Simulation summary

Within r2SCAN+U, Ba2YFe3O8 (space group P4/mmm) is found to have a crystal density of 6.00 g cm⁻³.

hexagonal CdKAs (space group P-6m2, #187) was studied in DFT-HSE06, where its calculated bandgap equals 0.38 eV.

Within DFT-r2SCAN, SrIn4 (space group C2/m) is found to have an atomic volume of 32.5 Å3/atom.

Sr2LuTaO6 (space group P21/c) was studied in DFT-HSE06, where its calculated bandgap equals 4.51 eV.

Within r2SCAN+U, orthorhombic nickel chromate (NiCrO4) (space group Cmcm, #63) is found to have a current spin polarization along the optimal direction of 0.0 %, a largest altermagnetic splitting between spin-up and spin-down bands of 0.00 eV, a mean altermagnetic band splitting of 0.000 eV and an energy by which the lowest altermagnetic ordering is favored over its best non-AM competitor of -0.4 meV per magnetic atom.

Within r2SCAN+D4, triclinic H3PO2Cl (space group P1, #1) is found to have a crystal density of 1.87 g cm⁻³.

triclinic Pb2NaRbSe3 (space group P-1, #2) was studied in DFT-PBEsol, where its heat of formation equals -0.73 eV atom⁻¹.

monoclinic MnRbF4 (space group C2/c, #15) was studied in DFT-r2SCAN (remark: the magnetic order is undecided), where its maximum atomic magnetic moment μ_max equals 3.24 μB, its saturation magnetic polarisation Js equals 0.51 T and its FM stabilisation energy against the most favourable competing order equals 0.0 meV per magnetic atom. In the lab, MnRbF4 (P21/c) shows an ordered moment of 2.97 μB (for Mn, 1.5 K, neutron powder diffraction).

monoclinic Mn3OF4 (space group C2/c, #15) was studied in r2SCAN+U, where its heat of formation equals -2.67 eV atom⁻¹.

TlAgF4 (space group I-4m2) was studied in DFT-PBE, where its atomic volume equals 20.3 Å3/atom.

Within r2SCAN+U, rhombohedral cobalt titanate (CoTiO3) (space group R3c, #161) is found to have a calculated bandgap of 2.56 eV. In experiments on CoTiO3 (R-3), the band gap is 2.28 eV.

Within HSE06+D3, K4NbS2F3 (space group R3m) is found to have an atomic volume of 18.1 Å3/atom.

Within DFT-r2SCAN, tetragonal cesium perchlorate (CsClO4) (space group P4_2/nmc, #137) is found to have a heat of formation of -0.75 eV atom⁻¹. In experiments on CsClO4 (Pnma), the formation enthalpy is -0.7654 eV/atom (298 K).

tetragonal WHfRa2O6 (space group I4/mmm, #139) was studied in r2SCAN+U, where its crystal density equals 10.36 g cm⁻³ and its E_compound − E_competing phases equals 65 meV per atom.

Within DFT-r2SCAN, cubic GaCoRh2 (space group Fm-3m, #225) is found to have a heat of formation of -0.37 eV atom⁻¹.

Within r2SCAN+U+rVV10, Cs2NiPdCl6 (space group Fm-3m) is found to have a net spin moment of 0.00 μB per atom.

Cs2PdO2 (space group Immm) was studied in r2SCAN+rVV10, where its shear modulus equals 27 GPa and its modulus of elasticity in tension equals 72 GPa.

Within DFT-r2SCAN, cubic ZnPtLiNa (space group F-43m, #216) is found to have a heat of formation of -0.36 eV atom⁻¹.

triclinic RhOsSb5Se (space group P1, #1) was studied in r2SCAN+rVV10, where its heat of formation equals -0.28 eV atom⁻¹.

Na2Eu2ZnO5 (space group P3m1) was studied in DFT-r2SCAN (remark: the magnetic order is undecided), where its net spin moment equals 1.20 μB per atom.

Within r2SCAN+rVV10, rhombohedral SnLa2Br2 (space group R-3m, #166) is found to have an atomic volume of 35.6 Å3/atom.

monoclinic Mn3KO6 (space group C2/m, #12) was studied in DFT-r2SCAN (remark: the magnetic order is undecided), where its maximum atomic magnetic moment μ_max equals 3.15 μB, its saturation magnetic polarisation Js equals 0.00 T and its FM stabilisation energy against the most favourable competing order equals -17 meV per magnetic atom.

Within rev-vdW-DF2, PaTe3 (space group P21/m) is found to have a heat of formation of -0.74 eV atom⁻¹.

Within DFT-PBE, monoclinic PtNa2O3 (space group C2/c, #15) is found to have a heat of formation of -1.01 eV atom⁻¹.

Within DFT-HSE06, rhombohedral YCaAgTe3 (space group R3m, #160) is found to have a calculated bandgap of 1.50 eV.

Within DFT-r2SCAN, hexagonal Mn4SbTe3 (space group P6_3/mmc, #194) is found to have a net spin moment of 0.00 μB per atom.

Within DFT-r2SCAN, FeCo3 (space group P4/mmm) is found to have a maximum atomic magnetic moment μ_max of 2.99 μB, a saturation magnetic polarisation Js of 2.23 T and a magnitude of the spin polarization at the Fermi level of 69 %.

Within DFT-r2SCAN, LiCo2FeS4 (space group C2) is found to have a crystal density of 3.44 g cm⁻³, an E_compound − E_competing phases of 20 meV per atom and an E_coh of 4.15 eV atom⁻¹.

cubic CrRb2F6 (space group Fm-3m, #225) was studied in DFT-PBE, where its net spin moment equals 0.22 μB per atom.

LiRh2B2 (space group Fddd) was studied in DFT-r2SCAN, where its crystal density equals 5.80 g cm⁻³, its E_compound − E_competing phases equals 129 meV per atom, its E_coh equals 5.32 eV atom⁻¹ and its density of states at the Fermi level equals 0.18 per eV per atom.

Within r2SCAN+U, hexagonal sodium ferrite (NaFeO2) (space group P6_3/mmc, #194) is found to have an atomic volume of 10.7 Å3/atom. As measured, NaFeO2 (Pna21) has a volume of 13.60 Å³/atom (diffraction).

Fe5As4 (space group P4mm) was studied in DFT-r2SCAN, where its maximum atomic magnetic moment μ_max equals 2.53 μB, its saturation magnetic polarisation Js equals 0.00 T, its magnitude of the spin polarization at the Fermi level equals 0.0 % and its FM stabilisation energy against the most favourable competing order equals -13 meV per magnetic atom.